First-principles data

PBEsol predicts that RhCuAl6 (space group Fm-3m) has a cell volume per atom of 14 Å^3/atom.
HSE06 gives tetragonal Ta3MoW4 (space group P4/mmm) a cell volume per atom of 16 Å^3/atom.
PBEsol gives tetragonal Ba2OTe (space group P4/nmm) a cell volume per atom of 31 Å^3/atom. In experiments on it, the volume is 31.49 Å³/atom (200 K, diffraction).
r2SCAN predicts that monoclinic Fe2CoPd3 (space group P2/m) has a cell volume per atom of 14 Å^3/atom.
PBEsol predicts that CrCu5 (space group Cmmm) (remark: not the ground state) has a cell volume per atom of 12 Å^3/atom.
PBEsol gives monoclinic Sc6Sn2SiTe3 (space group C2/m) (remark: doubtful: it relaxed to a cell whose proportions differ from the given one's by over 8%) a cell volume per atom of 24 Å^3/atom.
r2SCAN gives CuAu-ordered copper indium ditelluride (space group P-4m2) a cell volume per atom of 30 Å^3/atom. Measurements on CuInTe2 (I-42d) find a volume of 29.33 Å³/atom (diffraction).
BLYP gives trigonal Ca2LaS3 (space group P-3m1) a cell volume per atom of 25 Å^3/atom.
LDA gives Al3BP4 (space group P-4m2) a cell volume per atom of 18 Å^3/atom.
MACE-MPA-0 (machine-learned potential) predicts that AlBiO3 (space group C2/m) has a cell volume per atom of 13 Å^3/atom.
r2SCAN+D3(BJ)-ATM gives ZnGa2SnO6 (space group P-3m1) a cell volume per atom of 12 Å^3/atom.
PBEsol gives MgCd2Zn3S6 (space group Cm) a cell volume per atom of 22 Å^3/atom.
HSE06 predicts that rhombohedral La6FeRuBi2 (space group R3m) has a cell volume per atom of 31 Å^3/atom.
SevenNet-0 (machine-learned potential) predicts that rhombohedral BaLaTe2 (space group R-3m) (+1% biaxial strain in the (0001) plane) has a cell volume per atom of 40 Å^3/atom.
r2SCAN+SOC predicts that rhombohedral CuGaW2O6 (space group R3) has a cell volume per atom of 10 Å^3/atom.
PBEsol gives LaRuGe (space group P4/nmm) a cell volume per atom of 21 Å^3/atom.
r2SCAN predicts that rhombohedral RbLi2Sb (space group R-3m) has a cell volume per atom of 30 Å^3/atom.
HSE06 predicts that FeN (space group I4/mmm) has a cell volume per atom of 10 Å^3/atom. Experiment gives FeN (F-43m) a volume of 9.99 Å³/atom (diffraction).
r2SCAN predicts that rhombohedral KHF2 (potassium acid fluoride) (space group R-3m) has a cell volume per atom of 17 Å^3/atom. In experiments on KHF2 (I4/mcm), the volume is 13.68 Å³/atom (diffraction).
r2SCAN0 predicts that triclinic Cd2Mg3ZnO6 (space group P1) has a cell volume per atom of 13 Å^3/atom.
HSE06 gives tetragonal ZrS (zirconium monosulfide) (space group P4/nmm) (-1% biaxial strain in the (001) plane) a cell volume per atom of 17 Å^3/atom. In experiments on unstrained ZrS (P4/nmm), the volume is 19.88 Å³/atom (diffraction).
HSE06 gives rhombohedral Sc2NaCuO4 (space group R-3m) (2 + 2 superlattice) a cell volume per atom of 14 Å^3/atom.
PET-OMat-S (machine-learned potential) gives tetragonal YBaCuFeO5 (space group P4mm) (+2% uniaxial strain along [001]) (remark: not the ground state) a cell volume per atom of 14 Å^3/atom.
r2SCAN-L gives K2PtS2 (space group Cmc21) a cell volume per atom of 25 Å^3/atom. As measured, K2PtS2 (Immm) has a volume of 23.82 Å³/atom (diffraction).
r2SCAN predicts that tetragonal Ta3Mo2 (space group I4/mmm) has a cell volume per atom of 17 Å^3/atom.
HSE06+D3(BJ) predicts that monoclinic Te2O2SeS (space group Pm) has a cell volume per atom of 18 Å^3/atom.
PBEsol gives tetragonal Al4Pb (space group I4/m) a cell volume per atom of 20 Å^3/atom.
TM predicts that orthorhombic Hf3Rh6Zn2Ga (space group Immm) (at 10 GPa) has a cell volume per atom of 14 Å^3/atom.
MACE-MPA-0 (machine-learned potential) gives orthorhombic TlTeS (space group Cmcm) (at 4.5 GPa) a cell volume per atom of 25 Å^3/atom.
OFR2 predicts that cubic ordered Sc0.75In0.25N (space group Pm-3m) (at 1.5 GPa) has a cell volume per atom of 12 Å^3/atom.
rVV10 gives rhombohedral Na2HfI6 (space group R-3) a cell volume per atom of 37 Å^3/atom.
PET-MAD-S 1.6 (machine-learned potential) gives CaPtAs2O8 (space group C2/m) (+2% biaxial strain in the (001) plane) a cell volume per atom of 13 Å^3/atom.